First-principles data

Compound  Symmetry  Case  Method  Remark  Result  lab value
GaAlPSb  Cm  Al$_\text{Ga}^{0}$, (10$\bar{1}$0) biaxial strain ε = -1.5% (indexed on the ordered crystal's axes), 36 atoms per cell  PBEsol  -  average outward breathing displacement of the defect's nearest neighbours 0.010 Å; largest host-atom relaxation distance 0.035 Å  -
Al$_2$SiO$_5$  Cmcm  -  PBEsol  -  enthalpy of formation -2.98 eV/atom  Al2SiO5 (sillimanite, Pnma): formation enthalpy -3.3526 eV/atom (298 K)
(100) SnSiO$_4$ surface  Pmn2$_1$  t$_{film}$ = 8.9 Å  PBEsol  -  E$_{vac}$ − E$_{CBM}$ 5.89 eV  -
TiCo2Al2  I4mm  -  revPBE  -  calculated VBM–CBM gap 0.00 eV  -
SrPbZrHfO6  I-4  -  SevenNet-0 (machine-learned potential)  -  average volume per atom 14.3 Å3/atom  -
(100) rutile germanium oxide surface  P4$_2$/mnm  t$_{film}$ = 8.9 Å  PBEsol  -  IP 8.40 eV  -
Y$_3$TiO$_6$  R3  -  PBE  -  largest on-site spin moment 0.685 μ_B; enthalpy of mixing ΔH$_{mix}$ from the R$\bar{3}$c end members Y$_2$O$_3$ and Ti$_2$O$_3$ 72.39 meV/atom  -
Y$_2$Sc$_4$AlInN$_8$  Fmmm  -  MACE-MPA-0 (machine-learned potential)  -  enthalpy of formation -1.44 eV/atom  -
HgSO4  -  Al substituting for Hg in a sheet, 1 in 4  HSE06@PBE  doubtful  IP 7.11 eV  -
CsAlO2  Fd-3m  -  PBE0@PBE  -  calculated largest gap near E$_F$ 6.694 eV; calculated energy of the lowest unoccupied state relative to the highest occupied state 6.694 eV  -
(010) AlGa$_5$As$_6$ surface  Cm  t$_{film}$ = 12.2 Å  HSE06@PBE  -  calculated VBM–CBM gap 1.57 eV  -
beta-tin-type indium(III) antimonide  -  -  PET-MAD-S 1.6 (machine-learned potential)  -  average volume per atom 27.5 Å3/atom  InSb (F-43m): volume 33.98 Å³/atom (diffraction)